DFT results

CsIrO₂ in R-3m by HSE06 => calculated E_g (direct) 3.359 eV
HfTiSi2O8 in C222 by HLE17 => calculated E_g (direct) 2.223 eV
bismuth orthoniobate (BiNbO₄) in C2/c, +2% biaxial strain in the (001) plane, other dimensions held by SCAN => calculated E_g (direct) 3.127 eV; vs experimental value: unstrained BiNbO4 (P-1): band gap 3.36 eV (powder, diffuse reflectance)
Na₄OCl₂ in I4/mmm by DD-RSH-CAM => calculated E_g (direct) 5.736 eV
Al₅Sb₃As₂ in Cm, +0.75% biaxial strain in the (001) plane by PBEsol => calculated E_g (direct) 1.214 eV
Mg2SiO4 in Fd-3m, +1.5% uniaxial strain along [111] by PBEsol => calculated E_g (direct) 4.819 eV; vs experimental value: unstrained Mg2SiO4 (forsterite, Pnma): optical gap 7.5 eV (single crystal, onset of absorption, possibly excitonic, band gap may be higher, optical transmission)
CsRb₂InBr₃Cl in Pm, +0.8% biaxial strain in the (001) plane by sX-LDA => calculated E_g (direct) 3.721 eV
In₂Ga₂AlAs₅ in I-4m2 by r²SCAN+rVV10 => calculated E_g (direct) 0.804 eV
rocksaline MgMoN₂, +4.5% biaxial strain in the (10-10) plane, other dimensions held by DD-r²SCANH => calculated E_g (direct) 2.078 eV
CaCsSCl in R3m, on the lattice of CaTlSCl by r²SCAN+rVV10 => calculated E_g (direct) 3.594 eV
ScKTe₂ in R3m by GW (G0W0@r²SCAN) => calculated E_g (direct) 2.428 eV
Ti₂N₂S in I4/mmm by HSE06 => calculated E_g (direct) 1.152 eV, directional harmonic mean hole mass ⟨1/m_h*⟩⁻¹ 0.499 m_e, arithmetic mean of the Voigt and Reuss shear moduli 42.92 GPa, Hill Young's modulus E_H 117.8 GPa, c11 205.4 GPa, c12 143.5 GPa
YCoH₆ in R-3m by PBEsol => calculated E_g (direct) 1.766 eV
Cs2TiSe3 in Cmcm, +1% biaxial strain in the (010) plane by RS-DDH => calculated E_g (direct) 2.398 eV
Hf₂SnZrSe₈ in P3m1 by HISS => calculated E_g (direct) 1.955 eV
Rb2PdO2 in Immm by LDA => calculated E_g (direct) 1.323 eV
InSiTe₃ in P-31m, +0.8% biaxial strain in the (0001) plane by r²SCAN+D3(BJ) => calculated E_g (direct) 0.968 eV
zinc monoxide (ZnO) in F-43m, -2.4% uniaxial strain along [110] by LDA => calculated E_g (direct) 0.586 eV; vs experimental value: unstrained ZnO (zinc blende, F-43m): band gap 3.27 eV
NaAgIn₂S₂Te₂ in C2 by DD-RSH-CAM => calculated E_g (direct) 2.077 eV
CaSn₂S₃ in I4/mmm by HSE06 (remark: doubtful) => calculated E_g (direct) 0.478 eV
Li₂Lu₂STe₃ in C2 by HSE06 => calculated E_g (direct) 3.171 eV
Rb₂LiInBr₂Cl₄ in P-1 by vdW-DF3-opt1 => calculated E_g (direct) 3.031 eV
Zn2SSe in I-42d, +1% biaxial strain in the (110) plane by r²SCAN => calculated E_g (direct) 2.155 eV
β-tellurium(VI) oxide, -3% biaxial strain in the (11-20) plane by evGW0@PBEsol => calculated E_g (direct) 3.930 eV